Q: What does HSE12s give for Ti4NiPt intermetallic (P4/mmm, tetragonal)?
A: The atomic volume is 15.1 Å³/atom.

Q: What does r²SCAN give for BSi2As (I-42d)?
A: The atomic volume is 16.2 Å³/atom.

Q: What does MACE-MPA-0+D3(BJ) (machine-learned potential) give for AlBiTaNbO8 (P2)?
A: The atomic volume is 12.1 Å³/atom.

Q: What does r²SCAN give for Ti2Pd3 (Cmcm)?
A: The atomic volume is 15.4 Å³/atom.
When it is measured, the volume is 15.33 Å³/atom (diffraction).